Calculated properties

sodium copper oxide Na3CuO3 (P42/mnm, No. 136), (110) biaxial strain, ε = -0.75% | DFT (PBEsol) | a-axis lattice constant 9.150 Å | c lattice constant 4.402 Å | ρ_calc 3.254 g/cm^3 | avg. NN distance rNN 2.011 Å | minimum distance from Cu to its nearest neighbors 1.821 Å | maximum distance from Cu to its first-shell neighbors 1.874 Å
LaLuTaNbO8 (P2, No. 3), (010) biaxial strain, ε = +2% | r2SCAN meta-GGA | a-axis lattice constant 5.282 Å | lattice parameter b 5.462 Å | c lattice constant 5.479 Å | ρ_calc 7.561 g/cm^3 | avg. NN distance rNN 1.999 Å | minimum distance from Nb to its nearest neighbors 1.867 Å
cubic perovskite CsPbI3, P = 2 GPa | DFT (PBEsol) | a-axis lattice constant 6.076 Å | ρ_calc 5.335 g/cm^3 | avg. NN distance rNN 3.290 Å | minimum distance from I to its nearest neighbors 3.038 Å | maximum distance from I to its first-shell neighbors 3.038 Å | dilatation ΔV/V -8.717 %; vs experiment: CsPbI3 (cubic perovskite, Pm-3m) at ambient pressure: a = 6.289 Å
Co8Si3Ge (Pm) | DFT (PBE) | a-axis lattice constant 4.931 Å | lattice parameter b 3.736 Å | c lattice constant 7.088 Å | ρ_calc 7.991 g/cm^3 | avg. NN distance rNN 2.318 Å | conventional unit cell angle β 90.17 deg
ordered Mg0.25Cd0.25Zn0.5O (Pmm2, No. 25), (100) biaxial strain, ε = -1% | DFT-LDA | a-axis lattice constant 3.298 Å | lattice parameter b 6.530 Å | c lattice constant 4.553 Å | ρ_calc 5.614 g/cm^3 | avg. NN distance rNN 1.967 Å | minimum distance from O to its nearest neighbors 1.936 Å
Cs2CoSiO4 (Cmc21), spins ferromagnetic | DFT (PBEsol) | a-axis lattice constant 5.780 Å | lattice parameter b 12.34 Å | c lattice constant 8.074 Å | ρ_calc 4.809 g/cm^3 | avg. NN distance rNN 2.020 Å; vs experiment: Cs2CoSiO4 (Cmc21): a = 5.825, b = 12.433, c = 8.157 Å (diffraction, on the paper's own axes)
ordered Mo0.75W0.25Se2 (Imm2, No. 44), (010) biaxial strain, ε = +1.2% | PBE+D3(BJ) | a-axis lattice constant 3.319 Å | lattice parameter b 25.36 Å | c lattice constant 5.748 Å | ρ_calc 7.577 g/cm^3 | avg. NN distance rNN 2.537 Å | minimum distance from Se to its nearest neighbors 2.536 Å
ordered W0.75Mo0.25Se0.75Te1.25 (Pm, No. 6), under uniaxial strain of -0.8% in the [010] direction | r2SCAN+D3(BJ) | a-axis lattice constant 6.188 Å | lattice parameter b 3.377 Å | c lattice constant 13.89 Å | ρ_calc 8.732 g/cm^3 | avg. NN distance rNN 2.628 Å | minimum distance from Se to its nearest neighbors 2.506 Å
NaSbF6 (Fm-3m, No. 225) | DFT (PBEsol) | a-axis lattice constant 8.427 Å | ρ_calc 2.871 g/cm^3 | avg. NN distance rNN 1.958 Å; vs experiment: a = 8.201 Å (cubic, single crystal)
Mg2Ag3In3 intermetallic (P-6m2, No. 187), (0001) biaxial strain, ε = +2.4% | DFT (PBE) | a-axis lattice constant 6.507 Å | c lattice constant 4.668 Å | ρ_calc 6.953 g/cm^3 | avg. NN distance rNN 2.976 Å | minimum distance from Mg to its nearest neighbors 2.936 Å | maximum distance from Mg to its first-shell neighbors 3.255 Å
AlB7N8 (Pmm2, No. 25), P = 1 GPa | PBE+D3(BJ) | a-axis lattice constant 2.573 Å | lattice parameter b 12.93 Å | c lattice constant 4.525 Å | ρ_calc 2.368 g/cm^3 | avg. NN distance rNN 1.475 Å | minimum distance from B to its nearest neighbors 1.330 Å
ordered In0.25Al0.75N (P3m1, No. 156) | DFT (PBEsol) | a-axis lattice constant 3.207 Å | c lattice constant 20.92 Å | ρ_calc 4.487 g/cm^3 | avg. NN distance rNN 1.914 Å | minimum distance from Al to its nearest neighbors 1.873 Å | maximum distance from Al to its first-shell neighbors 1.939 Å
LaYAl2O6 (R32), at 8 GPa | DFT (PBE) | a-axis lattice constant 5.295 Å | c lattice constant 12.82 Å | ρ_calc 6.048 g/cm^3 | avg. NN distance rNN 1.978 Å | mean distance between the aluminum site and the 6 closest atoms 1.891 Å
lutetium niobium sulfide LuNbS6, atomically thin sheet | DFT (PBEsol) | a-axis lattice constant 3.436 Å | lattice parameter b 5.044 Å | avg. NN distance rNN 2.310 Å | thickness excluding van der Waals radii 6.131 Å | minimum distance from Nb to its nearest neighbors 2.491 Å | maximum distance from Nb to its first-shell neighbors 2.639 Å
lithium manganese nickel oxide Li4MnNi3O8 (R-3m, No. 166) | PBE+U | a-axis lattice constant 5.831 Å | c lattice constant 14.34 Å
lutetium gold germanide LuAuGe (P63mc, No. 186), under uniaxial strain of -1% in the [0001] direction | DFT (PBE) | a-axis lattice constant 4.457 Å | c lattice constant 7.099 Å | ρ_calc 12.09 g/cm^3 | avg. NN distance rNN 2.752 Å | minimum distance from Lu to its nearest neighbors 2.943 Å | maximum distance from Lu to its first-shell neighbors 3.549 Å; vs experiment: unstrained LuAuGe (P63mc): a = 4.377, c = 7.117 Å (single crystal, 295 K, single-crystal X-ray diffraction)